DFT results

| compound | space group | system | theory | remark | result | experimental value |
|---|---|---|---|---|---|---|
| ScAg₂Zn | Fm3̄m | - | TM | - | density of states N(E) averaged over approximately EF ± 0.2 eV 0.593 states/eV per atom; ⟨vF⟩ 5.205 10⁵ m/s | - |
| rock-salt scandium monophosphide | Fm3̄m | - | HSE06 | - | density of states N(E) averaged over approximately EF ± 0.2 eV 0.079 states/eV per atom | - |
| Hf₂NbSe₆ | R3̄ | - | r2SCAN | - | density of states N(E) averaged over approximately EF ± 0.4 eV 0.458 states/eV per atom | - |
| Zn₆S₅Se | C222 | - | HSE06 | - | calculated band-gap energy 3.17 eV | - |
| ordered PbS₀.₇₅Se₀.₂₅ | C2/m | - | HSE06 | doubtful | hole effective mass (harmonic mean over directions) 0.142 m_0 | - |
| chalcopyrite MgSiAs2 | I-42d | +0.8% biaxial strain in the (100) plane | DD-r²SCANH | - | calculated direct gap Eg,dir 2.000 eV | unstrained MgSiAs2 (I-42d): optical gap = 1.83 eV (at an unstated temperature) |
| B1 calcia | - | +1.5% uniaxial strain along [110] | PBEsol | - | E_strain 1.759 meV per atom; tension-positive uniaxial stress 2.806 GPa | - |
| Ag3Tl2BiO6 | C2/m | - | r2SCAN | - | average bond length from Tl to its 6 closest atoms 2.295 Å; average bond length from Bi to its 6 closest atoms 2.343 Å | - |
| Ga₃P₂Sb | Cm | - | HISS | - | calculated band-gap energy 1.05 eV | Ga3P2Sb (alloy, F-43m): band gap = 1.7 eV (film, spectroscopic ellipsometry) |
| KBiSe2 | R3m | at 4.5 GPa | r2SCAN | - | volumetric change -9.545 % | - |
| LuTiNO₂ | I2₁2₁2₁ | on the lattice of LaTiNO2 | HISS | - | calculated band-gap energy 3.00 eV | - |
| Ga₄Cd | C2/m | - | PET-OMat-S (machine-learned potential) | - | minimum optical phonon frequency ω_min at the Γ point (imaginary modes negative) 27.03 1/cm | - |
| SrBe₂PAs | I4mm | - | r2SCAN | - | calculated direct gap Eg,dir 1.057 eV | - |
| Na4H3F | I4/mmm | - | WC | doubtful: it includes the strain energy of another functional's geometry | ΔHf -0.83 eV/atom | - |
| SrMg₂As₂O₈ | R3̄ | - | HSE06 | doubtful: it includes the strain energy of another functional's geometry | ΔHf -2.21 eV/atom | - |
| gray arsenic | - | - | HSE06+D3(BJ) | - | minimum optical phonon frequency ω_min at the Γ point (imaginary modes negative) 197.2 1/cm | - |